First-principles data

Within GGA-PBEsol, monoclinic Mo2CoS4 (No. 12) (+0.5% (001) biaxial strain) is found to have an a of 12.22 angstrom, a b lattice parameter of 3.175 angstrom, a cell length c of 5.831 angstrom, a mass density of 6.137 g/cm³, an average nearest-neighbor distance of 2.302 angstrom and a minimum distance from S to its nearest neighbors of 2.264 angstrom. As measured, Mo2CoS4 (C2/m) has a = 13.091, b = 3.277, c = 5.897 Å (diffraction, on the paper's own axes).

Within LDA, PbTiO3 (Pm-3m) (at 5 GPa) is found to have an a of 3.854 angstrom, a mass density of 8.789 g/cm³, an average nearest-neighbor distance of 2.087 angstrom and an average distance from the Ti site to its 6 nearest neighbors of 1.927 angstrom. As measured, PbTiO3 (P4mm) at ambient pressure has a density of 7.9 g/cm³ (single crystal). As measured, PbTiO3 (cubic, Pm-3m) at ambient pressure has a = 3.97 Å.

GaAlO3 (Cm) (-0.75% biaxial strain in the (100) plane) was studied in GGA-PBEsol, where its a equals 12.16 angstrom, its b lattice parameter equals 2.961 angstrom, its cell length c equals 5.680 angstrom, its mass density equals 4.834 g/cm³, its average nearest-neighbor distance equals 1.823 angstrom and its minimum distance from O to its nearest neighbors equals 1.772 angstrom.

orthorhombic ordered NiGe0.5Si0.5 (No. 25) (+1.6% [001] uniaxial strain) was studied in GGA-PBEsol, where its a equals 3.172 angstrom, its b lattice parameter equals 3.172 angstrom, its cell length c equals 4.830 angstrom, its mass density equals 7.455 g/cm³, its average nearest-neighbor distance equals 2.372 angstrom and its minimum distance from Ni to its nearest neighbors equals 2.342 angstrom.

Within GGA-PBEsol, trigonal CrMoN2 (No. 164) (+1% (0001) biaxial strain) is found to have an a of 2.794 angstrom, a cell length c of 5.325 angstrom, a mass density of 8.119 g/cm³, an average nearest-neighbor distance of 2.061 angstrom, a minimum distance from Mo to its nearest neighbors of 2.155 angstrom and a maximum first-shell bond length around molybdenum of 2.155 angstrom.

Within GGA-PBEsol, Fe14CoNi (Cmmm) (+2% biaxial strain in the (001) plane) is found to have an a of 5.704 angstrom, a b lattice parameter of 8.082 angstrom, a cell length c of 7.795 angstrom, a mass density of 8.312 g/cm³, an average nearest-neighbor distance of 2.410 angstrom and a minimum distance from Co to its nearest neighbors of 2.399 angstrom.

rhombohedral GaPbTe (No. 166) was studied in rev-vdW-DF2, where its a equals 3.961 angstrom, its cell length c equals 42.66 angstrom, its mass density equals 6.955 g/cm³ and its average nearest-neighbor distance equals 2.739 angstrom.

α-AlH3 (-1% [0001] uniaxial strain) was studied in GGA-PBE (remark: doubtful), where its a equals 4.488 angstrom. Experiment gives unstrained AlH3 (α, R-3c) a = 4.449, c = 11.804 Å.

Within GGA-PBEsol, rhombohedral MgScAlO4 (No. 160) (+0.8% [11-20] uniaxial strain) is found to have an a of 3.241 angstrom, a cell length c of 24.78 angstrom, a mass density of 3.522 g/cm³, an average nearest-neighbor distance of 1.928 angstrom, a minimum distance from Mg to its nearest neighbors of 1.952 angstrom and a maximum first-shell bond length around magnesium of 1.979 angstrom.

Within rVV10, hexagonal ordered Ge0.5Si0.5C (No. 187) is found to have an a of 3.182 angstrom, a cell length c of 7.179 angstrom, a mass density of 3.291 g/cm³ and an average nearest-neighbor distance of 1.837 angstrom.

Within r²SCAN, cubic perovskite CsPbBr3 is found to have an a of 5.944 angstrom, a mass density of 4.586 g/cm³, an average nearest-neighbor distance of 3.218 angstrom, a minimum distance from Pb to its nearest neighbors of 2.972 angstrom and a maximum first-shell bond length around lead of 2.972 angstrom. When it is measured, a = 5.874 Å (cubic perovskite). When CsPbBr3 (orthorhombic, Pnma) is measured, the density is 4.86 g/cm³.

PtIrGeSi (Pmn21) (+1% uniaxial strain along [010]) was studied in GGA-PBEsol, where its a equals 3.587 angstrom, its b lattice parameter equals 5.556 angstrom, its cell length c equals 6.077 angstrom, its mass density equals 13.38 g/cm³, its average nearest-neighbor distance equals 2.438 angstrom and its minimum distance from Pt to its nearest neighbors equals 2.457 angstrom.

monoclinic SiO2 (No. 15) (+1.6% [001] uniaxial strain) was studied in GGA-PBEsol, where its a equals 8.829 angstrom, its b lattice parameter equals 4.985 angstrom, its cell length c equals 9.025 angstrom, its mass density equals 2.164 g/cm³, its average nearest-neighbor distance equals 1.616 angstrom and its minimum distance from Si to its nearest neighbors equals 1.611 angstrom. In experiments on unstrained SiO2 (phase not stated), the density is 2.65 g/cm³ (crystalline).

Within GGA-PBE, orthorhombic ordered Sn0.4Ge0.3Si0.3 (No. 44) (-1.5% [001] uniaxial strain) is found to have an a of 4.264 angstrom, a b lattice parameter of 4.286 angstrom, a cell length c of 29.87 angstrom, a mass density of 4.727 g/cm³, an average nearest-neighbor distance of 2.563 angstrom and a minimum distance from Si to its nearest neighbors of 2.495 angstrom.

orthorhombic ordered WGe0.5Si1.5 (No. 38) (-3% (100) biaxial strain) was studied in GGA-PBEsol, where its a equals 4.613 angstrom, its b lattice parameter equals 4.430 angstrom, its cell length c equals 7.667 angstrom, its mass density equals 11.12 g/cm³, its average nearest-neighbor distance equals 2.542 angstrom and its minimum distance from W to its nearest neighbors equals 2.538 angstrom.

L12 Fe3Ni (Pm-3m) (at 3 GPa) was studied in GGA-PBE, where its a equals 3.578 angstrom, its mass density equals 8.204 g/cm³, its average nearest-neighbor distance equals 2.530 angstrom and its average distance from the Ni site to its 12 nearest neighbors equals 2.530 angstrom.

4H-ZnS (No. 186) (input structure in space group P63mc) was studied in GGA-PBEsol, where its a equals 3.783 angstrom, its cell length c equals 12.39 angstrom, its mass density equals 4.216 g/cm³, its average nearest-neighbor distance equals 2.318 angstrom and its shortest interatomic distance involving Zn equals 2.317 angstrom. Measurements on it find a = 3.823, c = 12.52 Å (4H). Measurements on ZnS (hexagonal, P63mc) find a density of 4.09 g/cm³.

NiAs-type SnCu (P63/mmc) (-1.5% uniaxial strain along [0001]) was studied in GGA-PBEsol, where its a equals 4.141 angstrom, its cell length c equals 4.897 angstrom, its mass density equals 8.321 g/cm³, its average nearest-neighbor distance equals 2.567 angstrom, its minimum distance from Sn to its nearest neighbors equals 2.686 angstrom and its maximum first-shell bond length around tin equals 2.686 angstrom. Experiment gives unstrained SnCu (P63/mmc) a = 4.19, c = 5.086 Å (diffraction).

h-BN (-1.6% [1-100] uniaxial strain) was studied in rev-vdW-DF2, where its a equals 2.482 angstrom, its cell length c equals 6.541 angstrom, its mass density equals 2.338 g/cm³, its average nearest-neighbor distance equals 1.432 angstrom, its minimum distance from N to its nearest neighbors equals 1.432 angstrom and its maximum first-shell bond length around nitrogen equals 1.444 angstrom. In the lab, unstrained BN (graphite-like, P63/mmc) shows a density of 2.25 g/cm³ (crystal specific gravity). In the lab, unstrained BN (hexagonal, P63/mmc) shows a = 2.5, c = 6.66 Å (298 K).

hexagonal ordered MoSe0.5Te1.5 (No. 187) was studied in rev-vdW-DF2, where its a equals 3.476 angstrom, its cell length c equals 27.61 angstrom, its mass density equals 7.517 g/cm³, its average nearest-neighbor distance equals 2.672 angstrom, its minimum distance from Mo to its nearest neighbors equals 2.570 angstrom and its maximum first-shell bond length around molybdenum equals 2.729 angstrom.

Ga3AlN2P2 (P3m1) was studied in GGA-PBEsol, where its a equals 3.480 angstrom, its cell length c equals 11.65 angstrom, its mass density equals 4.433 g/cm³ and its average nearest-neighbor distance equals 2.062 angstrom.

monoclinic Ge2Sb2Se2Te3 (No. 8) (-2.4% (001) biaxial strain) was studied in GGA-PBEsol, where its a equals 12.75 angstrom, its b lattice parameter equals 5.698 angstrom, its cell length c equals 9.147 angstrom, its mass density equals 6.360 g/cm³, its average nearest-neighbor distance equals 2.721 angstrom and its minimum distance from Sb to its nearest neighbors equals 2.814 angstrom.

Within r²SCAN, rhombohedral ordered ZnGa0.5In1.5O4 (No. 166) (+2.4% (0001) biaxial strain) is found to have an a of 6.401 angstrom, a cell length c of 14.84 angstrom, a mass density of 6.367 g/cm³, an average nearest-neighbor distance of 2.057 angstrom, a minimum distance from Zn to its nearest neighbors of 1.964 angstrom and a maximum first-shell bond length around zinc of 2.087 angstrom.

Within LDA, monoclinic ordered W0.5Mo0.5Si2 (No. 12) is found to have an a of 8.406 angstrom, a b lattice parameter of 3.182 angstrom, a cell length c of 6.364 angstrom, a mass density of 8.266 g/cm³, an average nearest-neighbor distance of 2.577 angstrom and a conventional-cell β of 112.2 degrees.

Within GGA-PBEsol, monoclinic HgZnSnSe2S2 (No. 5) is found to have an a of 7.949 angstrom, a b lattice parameter of 10.88 angstrom, a cell length c of 5.669 angstrom, a mass density of 5.713 g/cm³, an average nearest-neighbor distance of 2.410 angstrom and a conventional-cell β of 134.0 degrees.

Within GGA-PBE, monoclinic RhPt2Pd2Au3 (No. 10) (-2% (001) biaxial strain) is found to have an a of 4.840 angstrom, a b lattice parameter of 2.771 angstrom, a cell length c of 9.601 angstrom, a mass density of 16.98 g/cm³, an average nearest-neighbor distance of 2.766 angstrom and a minimum distance from Au to its nearest neighbors of 2.771 angstrom.

SnSi3Ge4 (Amm2) (-1.2% biaxial strain in the (010) plane) was studied in GGA-PBE, where its a equals 4.017 angstrom, its b lattice parameter equals 8.202 angstrom, its cell length c equals 11.39 angstrom, its mass density equals 4.365 g/cm³, its average nearest-neighbor distance equals 2.444 angstrom and its minimum distance from Sn to its nearest neighbors equals 2.568 angstrom.

rhombohedral ZnSiS3 (No. 161) (+1% [0001] uniaxial strain) was studied in GGA-PBE, where its a equals 6.069 angstrom, its cell length c equals 16.41 angstrom, its mass density equals 3.611 g/cm³, its average nearest-neighbor distance equals 2.295 angstrom, its minimum distance from Si to its nearest neighbors equals 2.262 angstrom and its maximum first-shell bond length around silicon equals 2.515 angstrom.

Within GGA-PBE, ZrTi3O8 (P-4m2) (at 8 GPa) is found to have an a of 3.828 angstrom, a cell length c of 9.729 angstrom, a mass density of 4.225 g/cm³, an average nearest-neighbor distance of 1.956 angstrom, a minimum distance from Ti to its nearest neighbors of 1.943 angstrom and a maximum first-shell bond length around titanium of 1.981 angstrom.

Within GGA-PBE, 2H-SiC (P63mc) (-3% uniaxial strain along [1-100]) is found to have an a of 3.028 angstrom, a cell length c of 5.084 angstrom, a mass density of 3.240 g/cm³, an average nearest-neighbor distance of 1.864 angstrom, a minimum distance from Si to its nearest neighbors of 1.864 angstrom and a maximum first-shell bond length around silicon of 1.903 angstrom. Measurements on unstrained SiC (2H wurtzite, P63mc) find a density of 3.2 g/cm³ (single crystal, X-ray density, X-ray diffraction). Measurements on unstrained SiC (2H, P63mc) find a = 3.08 Å (approximate value).

trigonal Ge5Si7 (No. 156) was studied in GGA-PBEsol, where its a equals 3.899 angstrom, its cell length c equals 19.31 angstrom, its mass density equals 3.656 g/cm³ and its average nearest-neighbor distance equals 2.381 angstrom.

YLaCl6 (P-6) (+3% biaxial strain in the (0001) plane) was studied in r²SCAN, where its a equals 7.687 angstrom, its cell length c equals 4.085 angstrom, its mass density equals 3.499 g/cm³, its average nearest-neighbor distance equals 2.846 angstrom, its minimum distance from Cl to its nearest neighbors equals 2.801 angstrom and its maximum first-shell bond length around chlorine equals 3.494 angstrom.